{"formula": "PtNi3Si4", "sg": "Pmc21", "case": "+2% uniaxial strain along [100], other dimensions held", "xc": "DFT (PBE)", "theoretical energy gap [eV]": 0.00}
{"formula": "LaPd", "sg": "Cmcm, orthorhombic", "xc": "DFT (PBE)", "N(E) within ~0.2 eV of E_F [states/eV per atom]": 0.792, "mean carrier speed at the Fermi energy [10⁵ m/s]": 4.695}
{"formula": "TiZr5N6", "sg": "C2/m", "xc": "PET-MAD-S 1.6 (machine-learned potential)", "Voigt–Reuss–Hill shear modulus [GPa]": 133.4, "Young's modulus (Voigt–Reuss–Hill average) [GPa]": 331.1, "ν_H": 0.241, "aggregate compressional wave velocity V_P [km/s]": 7.523, "polycrystalline shear wave velocity [km/s]": 4.394, "Debye temperature from elastic constants [K]": 637.7}
{"formula": "B₂NSb", "sg": "R3m, rhombohedral", "xc": "DFT (PBE)", "volume [A^3/atom]": 12.4}
{"formula": "SiO₂", "sg": "P6₂22, hexagonal", "case": "+0.8% isotropic strain within the (112̄0) plane", "xc": "MACE-MPA-0 (machine-learned potential)", "energy relative to the unstrained structure [meV atom⁻¹]": 1.207, "average in-plane normal stress (+ tensile, − compressive) [GPa]": 1.730}
{"formula": "ordered In₀.₅Ga₀.₅Se", "sg": "I222, orthorhombic", "xc": "hybrid DFT (HSE06)", "theoretical min. direct gap [eV]": 0.471}
{"formula": "orthorhombic MgGeN₂", "case": "+1.5% axial strain in the [001] direction", "xc": "DFT (PBEsol)", "volume [A^3/atom]": 11.9}
{"formula": "Zr₃NbO₈", "sg": "R3̄m, rhombohedral", "xc": "revPBE", "remark": "doubtful", "N(E) within ~0.4 eV of E_F [states/eV per atom]": 0.327}
{"formula": "WSSe", "case": "sheet", "xc": "GFN1-xTB (tight binding)", "remark": "without LO-TO splitting", "highest phonon wavenumber at q = 0 (without LO–TO splitting) [cm-1]": 411}
{"formula": "HfSi₅N₈", "sg": "Pm, monoclinic", "case": "+3.6% isotropic strain within the (001) plane", "xc": "DFT (PBEsol)", "a [Å]": 8.052, "unit-cell edge length b [Å]": 3.093, "lattice parameter c [Å]": 7.735, "density [g/cm^3]": 4.293, "average nearest-neighbor distance ⟨d_NN⟩ [Å]": 1.766, "shortest center-to-vertex distance in the N coordination polyhedron [Å]": 1.695}
{"formula": "SnPb₂SeTe₂", "sg": "Imm2, orthorhombic", "xc": "DFT (PBE)", "hole eff. mass (directional harmonic avg.) [mₑ]": 0.232}
{"formula": "BiGaSe2Te", "sg": "R3m", "xc": "r2SCAN+D3(BJ)-ATM", "heat of formation [eV per atom]": -0.35}
{"formula": "NbSiC₂", "sg": "Pm, monoclinic", "case": "+3.6% isotropic strain within the (001) plane", "xc": "PET-OMAD-S (machine-learned potential)", "volume [A^3/atom]": 12.4}
{"formula": "Ba2Ag2CSe", "sg": "P-6m2", "xc": "hybrid DFT (HSE06)", "theoretical energy gap [eV]": 0.00}
{"formula": "Mn2PBr", "sg": "P3m1", "case": "on the lattice of Mn2PI", "xc": "HSE03", "largest local magnetic moment (spin contribution) [μB]": 4.109}
{"formula": "As", "case": "sheet", "xc": "PBE+D3", "ionization potential [eV]": 3.99}
{"formula": "CoCu", "sg": "P6̄m2, hexagonal", "case": "-1% axial strain in the [112̄0] direction", "xc": "WC", "magnetization M [Bohr magnetons per atom]": 0.77}
{"formula": "Cu4SSe", "sg": "Amm2", "xc": "DFT (PBE)", "incompressibility [GPa]": 45}
{"formula": "GeSi2", "sg": "Cm", "xc": "DFT (PBE)", "volume [A^3/atom]": 23.3}
{"formula": "Pd3Zn3SnGe", "sg": "Pm", "case": "+2.4% biaxial strain in the (001) plane", "xc": "DFT (PBE)", "N(E) within ~0.2 eV of E_F [states/eV per atom]": 0.308}
{"formula": "ordered Cd₀.₅Zn₀.₅S", "sg": "Cm, monoclinic", "xc": "DFT (r2SCAN)", "avg. NN distance at the S site (4 neighbors) [Å]": 2.444}
{"formula": "InAl₂P₃", "sg": "Pmm2, orthorhombic", "case": "+1% axial strain in the [010] direction", "xc": "MACE-MPA-0 (machine-learned potential)", "energy relative to the unstrained structure [meV atom⁻¹]": 0.780, "uniaxial stress σ (positive in tension) [GPa]": 1.114}
{"formula": "Li₂PbWO₆", "sg": "P4/m, tetragonal", "xc": "DFT (PBEsol)", "lowest ω_opt(Γ) (< 0 if imaginary) [cm-1]": -257.4}
{"formula": "CdCoO2", "sg": "P-4m2", "xc": "RPBE", "remark": "not the ground state", "heat of formation [eV per atom]": -0.69}
{"formula": "RuRhCo2", "sg": "Cm", "case": "-2% biaxial strain in the (010) plane", "xc": "DFT (PBE)", "theoretical energy gap [eV]": 0.00}
{"formula": "HfSn₂SiO₈", "sg": "Pmmm, orthorhombic", "case": "+2% isotropic strain within the (001) plane", "xc": "SevenNet-0 (machine-learned potential)", "energy relative to the unstrained structure [meV atom⁻¹]": 15.11, "average in-plane normal stress (+ tensile, − compressive) [GPa]": 10.11}
{"formula": "Ag2PbBiI", "sg": "P3m1", "xc": "rev-vdW-DF2", "C44 [GPa]": 3.29, "ν_H": 0.419}
{"formula": "NaH2AlCO5", "sg": "Imma", "case": "+2% uniaxial strain along [001]", "xc": "PET-OMat-S (machine-learned potential)", "volume [A^3/atom]": 10.2, "observed": "unstrained NaH2AlCO5 (Imma): volume 9.84 Å³/atom (diffraction)"}
{"formula": "27R-SiC", "case": "+4.5% axial strain in the [0001] direction", "xc": "GFN1-xTB (tight binding)", "theoretical min. direct gap [eV]": 3.050, "observed": "unstrained SiC (cubic, F-43m): smallest direct gap 6.0 eV (300 K)"}
{"formula": "CdZn₃S₂Se₂", "sg": "P3m1, trigonal", "case": "-2.4% isotropic strain within the (0001) plane", "xc": "HSE06@PBE", "theoretical min. direct gap [eV]": 1.472}
{"formula": "Mn₆IrAu", "sg": "P6̄m2, hexagonal", "xc": "DFT (PBE)", "remark": "doubtful", "N(E) within ~0.2 eV of E_F [states/eV per atom]": 0.559}
{"formula": "Ga₃Al₃N₅As", "sg": "Cm, monoclinic", "case": "+1% isotropic strain within the (010) plane", "xc": "LAK", "N(E) within ~0.4 eV of E_F [states/eV per atom]": 0.043}